DFT results

With HSE06, we obtain for LiMgH₃(112̄0) in #161 (5.0 Å thick) a calculated minimum direct band gap of 4.146 eV.

With r2SCAN, we obtain for Sr₂TiSnO₆(100) in #87 (11.2 Å thick) a calculated minimum direct band gap of 3.178 eV.

With HSE06@PBE, we obtain for PbSnTe₂ in #123 a calculated minimum direct band gap of 0.369 eV.

With PBE0@PBE, we obtain for ZrS₂ in #14 a calculated minimum direct band gap of 2.583 eV.

With HSE06@PBE, we obtain for CsCNS(100) in #62 (12.3 Å thick) a calculated minimum direct band gap of 5.179 eV.

Calculations on YCN(010) in #12 (3.7 Å thick) with HSE06 yield a calculated minimum direct band gap of 0.864 eV.

Calculations on BPS₄(100) in #82 (13.2 Å thick) with PW91 yield a calculated minimum direct band gap of 2.307 eV. In experiments on bulk BPS4 (alloy, Ibam), the band gap is 3.3 eV (UV-vis-NIR spectroscopy).

With r2SCAN, we obtain for Sb₄Te₅Se(010) in #8 (4.2 Å thick) a calculated minimum direct band gap of 1.539 eV.

With LDA, we obtain for a (112̄0) thin film of InGaNAs (~7 Å thick, indexed on the ordered crystal's axes) a calculated minimum direct band gap of 0.484 eV.

With LDA, we obtain for Al₂CS(112̄0) in #160 (10.4 Å thick) a calculated minimum direct band gap of 0.860 eV.

With PBE, we obtain for SnGeO₄(100) in #65 (6.5 Å thick) a calculated minimum direct band gap of 1.090 eV.

With PBE, we obtain for phenacite-type Ge₃N₄(0001) (6.2 Å thick) a calculated minimum direct band gap of 1.150 eV.

Calculations on matlockite-type BaFI(100) (11.5 Å thick) with PBE+D3(BJ) yield a calculated minimum direct band gap of 3.633 eV.

Calculations on CsLiCrO4 in F-43m with PBE yield a calculated minimum direct band gap of 2.933 eV.

Calculations on CaCl₂(311) in #225 (10.0 Å thick) with LDA yield a calculated minimum direct band gap of 4.861 eV. Experimentally, bulk CaCl2 (Pnnm) has a band gap of 10.5 eV (single crystal, XPS and quantum yield).

Calculations on Bi4SeTe5 in Pm with PBE0@PBE yield a calculated minimum direct band gap of 1.184 eV.

Calculations on a (11-20) film of YAlO3 (about 11 Å thick (on the ordered crystal's own axes), with Se for the outermost O) with revTPSS yield a calculated minimum direct band gap of 2.801 eV.

Calculations on a 2D slab of SnGeBi₄Te₈ in #12 (layer count 2) with HSE06@PBE yield a calculated minimum direct band gap of 0.851 eV.

With HSE06@PBE, we obtain for the (11-20) surface of LiAlS2 in P3m1 (5.6 Å film) a calculated minimum direct band gap of 4.087 eV.

Calculations on the (001) surface of rock-salt SnSe in Fm-3m (6.0 Å film) with HSE06 yield a calculated minimum direct band gap of 1.466 eV. In experiments on bulk SnSe (orthorhombic (GeS-type, Pnma)), the smallest direct gap is 1.07 eV (single crystal, 20 K, photoreflectance).

Calculations on a (110) thin film of GaSb (~11 Å thick) with HSE06@PBE yield a calculated minimum direct band gap of 1.150 eV.

Calculations on the (110) surface of C in Fd-3m (16.4 Å film, hydrogen-capped) with PBE0@PBE yield a calculated minimum direct band gap of 3.338 eV. When bulk C (diamond, Fd-3m) is measured, the smallest direct gap is 7.4 eV (300 K).

With HSE06@PBE, we obtain for CaCdCl₄ in #12 a calculated minimum direct band gap of 5.136 eV.

With PBEsol, we obtain for 3C-GaP(110) (11.7 Å thick) a calculated minimum direct band gap of 1.693 eV. As measured, bulk GaP (F-43m) has a smallest direct gap of 2.9 eV (300 K).